{"compound": "InGaN2", "space_group": "P4/mmm", "method": "revPBE", "average volume per atom [A^3/atom]": 12}
{"compound": "PtAl", "space_group": "R-3m, No. 166", "method": "DFT-PBEsol", "average volume per atom [A^3/atom]": 15}
{"compound": "ZrGe₃O₈", "space_group": "C222, No. 21", "system": "+0.5% biaxial strain parallel to (001)", "method": "rigid-ion Morse (force field)", "average volume per atom [A^3/atom]": 11}
{"compound": "ordered AlP₀.₅As₀.₅", "space_group": "R3m, No. 160", "method": "MACE-MPA-0+D3(BJ) (machine-learned potential)", "average volume per atom [A^3/atom]": 21}
{"compound": "La₂ScAlO₆", "space_group": "I4/m, No. 87", "method": "DFT (r2SCAN)", "average volume per atom [A^3/atom]": 12}
{"compound": "2H-MoTe2", "space_group": "P63/mmc", "system": "-1% biaxial strain in the (0001) plane", "method": "rev-vdW-DF2", "average volume per atom [A^3/atom]": 25, "experiment": "unstrained MoTe2 (P63/mmc): volume = 24.96 Å³/atom (diffraction)"}
{"compound": "Y₃Mn₈C₆", "space_group": "Fmmm, No. 69", "method": "DFT-PBE", "average volume per atom [A^3/atom]": 11}
{"compound": "K₂TeOF₄", "space_group": "Cmcm, No. 63", "method": "PET-OMat-S (machine-learned potential)", "average volume per atom [A^3/atom]": 19, "experiment": "volume = 17.95 Å³/atom (diffraction)"}
{"compound": "FeNi₅", "space_group": "P-3m1, No. 164", "system": "under uniaxial strain of -2.4% in the [0001] direction", "method": "PET-OMat-S (machine-learned potential)", "average volume per atom [A^3/atom]": 11}
{"compound": "ordered In₂S₂.₅Se₀.₅", "space_group": "C2, No. 5", "system": "+1.6% biaxial strain parallel to (010)", "method": "SevenNet-0+D3(BJ) (machine-learned potential)", "average volume per atom [A^3/atom]": 23}
{"compound": "Fe₂Co₂Ni", "space_group": "R3m, No. 160", "method": "DFT-PBEsol", "average volume per atom [A^3/atom]": 11}
{"compound": "ordered Ge₀.₅Si₂.₅N₄", "space_group": "Pm, No. 6", "system": "-0.8% biaxial strain parallel to (010)", "method": "SevenNet-0+D3(BJ) (machine-learned potential)", "average volume per atom [A^3/atom]": 11}